DFT results

[PET-OMAD-S (machine-learned potential)] TaWC2 in P4/mmm, +1.5% biaxial strain parallel to (001), zero out-of-plane strain: strain energy = 11.75 meV per atom, mean in-plane stress (negative in compression) = 11.40 GPa
[GGA-PBEsol] Ta3FeS6 in P6_322, -1.5% uniaxial deformation along [0001]: cell volume per atom = 15.7 Å^3/atom
[PBE+rVV10L] 3R β-In2Se3: N(E) within ~0.2 eV of E_F = 0.069 states/eV per atom
[r²SCAN+rVV10] PbAl2HfO6 in R32: cell volume per atom = 10.3 Å^3/atom
[PET-MAD-S 1.6 (machine-learned potential)] HgZn2Sn3P6 in P-4m2, +1% isotropic strain within the (110) plane: cell volume per atom = 23.8 Å^3/atom
[r2SCAN meta-GGA] ordered Ge0.3125Si0.6875 in Pm, +1% isotropic strain within the (001) plane: m_h* (harmonic average over directions) = 0.185 m_e, strain energy = 2.720 meV per atom, mean in-plane stress (negative in compression) = 2.132 GPa
[GGA-PBE] NiAgCu4Al2 in R3m: N(E) within ~0.2 eV of E_F = 0.308 states/eV per atom
[DFT-LDA] alpha-NiS in P6_3/mmc, +0.75% uniaxial deformation along [1-100]: N(E) within ~0.2 eV of E_F = 0.605 states/eV per atom, mean Fermi speed = 3.585 10⁵ m/s, strain energy = 0.241 meV per atom, uniaxial tensile stress (negative in compression) = 0.697 GPa
[GGA-PBEsol] MnTi2SnO6 in R3, +2% biaxial strain in the (0001) plane, other dimensions held: magnetic moment per atom = 0.50 Bohr magnetons per atom
[BLYP+D3] Ga6P3As2Sb in Cm, -1% isotropic strain within the (010) plane (remark: doubtful: the gap is so narrow that the bands may be crossed or inverted): calculated direct band gap = 0.121 eV
[r2SCAN meta-GGA] Ta3Sn in Pm-3n, +1.2% biaxial strain in the (001) plane: calculated band gap = 0.00 eV [measured: unstrained Ta3Sn (A15, Pm-3n): band gap = 0 eV (a metal, no gap)]
[SevenNet-l3i5 (machine-learned potential)] BaHgO2 in R-3m: cell volume per atom = 25.2 Å^3/atom [measured: BaHgO2 (P6322): volume = 20.59 Å³/atom (diffraction)]
[GGA-PBE] rock-salt LuSe in Fm-3m: N(E) within ~0.2 eV of E_F = 0.496 states/eV per atom, mean Fermi speed = 8.344 10⁵ m/s, Hill-averaged shear modulus G_H = 21.95 GPa, Hill Young's modulus E_H = 60.53 GPa, elastic modulus C11 = 203.0 GPa, elastic modulus C12 = 23.08 GPa
[MACE-MPA-0 (machine-learned potential)] Ta2RuN3 in P-62m: lowest optical phonon frequency at Γ (imaginary shown as negative) = -42.91 cm^-1
[PET-OMAD-S (machine-learned potential)] Y3In2Al3N8 in Cm: cell volume per atom = 11.7 Å^3/atom
[GGA-PBE] ordered Sn0.0625Si0.4375Ge0.5 in P-4m2, at p = 6 GPa: cell volume per atom = 21.4 Å^3/atom
[PBE+U] Mg2EuPd3In in Pmmn: magnetic moment per atom = 1.02 Bohr magnetons per atom
[MACE-MPA-0 (machine-learned potential)] Cs6OCl4 in R-3c, -2% isotropic strain within the (0001) plane: strain energy = 2.487 meV per atom, mean in-plane stress (negative in compression) = -0.500 GPa
[GGA-PBEsol] CSi3 in Pm: N(E) within ~0.4 eV of E_F = 0.193 states/eV per atom
[GGA-PBE] KTaO3 in Pm-3m, +0.8% biaxial strain in the (001) plane: mean clamped-ion dielectric constant = 5.386, zero-frequency electronic refractive index (directional average) = 2.321, signed birefringence (n_ε − n_ω) = -0.009 [measured: unstrained KTaO3 (Pm-3m): electronic permittivity = 4.592; unstrained KTaO3 (cubic perovskite, Pm-3m): refractive index = 2.24 (at 633 nm, 298 K)]
[GGA-PBE] wurtzite InSb: crystal density = 5.381 g/cm^3, average nearest-neighbor distance = 2.870 angstrom, length of lattice vector a = 4.679 angstrom, c-axis lattice parameter = 7.700 angstrom, avg. NN distance at the Sb site (4 neighbors) = 2.873 angstrom [measured: InSb (P63mc): a = 4.571, c = 7.522 Å (nanostructure, X-ray diffraction); InSb (zincblende, F-43m): density = 5.7751 g/cm³ (300 K)]
[PBE+D3(BJ)] ordered Mg0.5Zn0.5O in P3m1, +0.8% isotropic strain within the (0001) plane: calculated band gap = 1.79 eV [measured: Mg0.5Zn0.5O (alloy): band gap = 4.5 eV (film)]
[GGA-PBEsol] AgCrZrS4 in P2/m: avg. NN distance at the Zr site (6 neighbors) = 2.530 angstrom
[PBE+D3(BJ)] PbZnI4 in P3m1, +1.2% isotropic strain within the (0001) plane: cell volume per atom = 36.6 Å^3/atom
[PBE+D3(BJ)] ordered Bi2S0.5Se0.5Te2 in C2/m: cell volume per atom = 31.2 Å^3/atom
[rev-vdW-DF2] ordered InSe0.5S0.5 in C2/m: calculated band gap = 0.43 eV
[GFN1-xTB (tight binding)] BN in Fmm2, +1.5% isotropic strain within the (010) plane: strain energy = 13.37 meV per atom, mean in-plane stress (negative in compression) = 14.87 GPa
[GGA-PBE] WNb2CN2 in C2 (remark: doubtful: it includes the strain energy of another functional's geometry): ΔE_f = -0.76 eV atom⁻¹
[PBE+D3(BJ)] NbMoSn2S8 in Pmm2, +2.25% biaxial strain in the (010) plane: length of lattice vector a = 3.491 angstrom, b = 11.47 angstrom, c-axis lattice parameter = 6.310 angstrom, crystal density = 4.487 g/cm^3, average nearest-neighbor distance = 2.480 angstrom, d_min(Nb–first shell) = 2.471 angstrom
[WC] chalcopyrite CuInS2: cell volume per atom = 21.2 Å^3/atom [measured: volume = 21.22 Å³/atom (diffraction)]
[PET-OMAD-S (machine-learned potential)] ordered TaAs0.5P0.5 in Imm2: cell volume per atom = 16.3 Å^3/atom
[PET-OMAD-S (machine-learned potential)] Hf3Nb2Al3 in P6_3/mcm (remark: without LO-TO splitting): highest optical phonon frequency at Γ = 338 cm^-1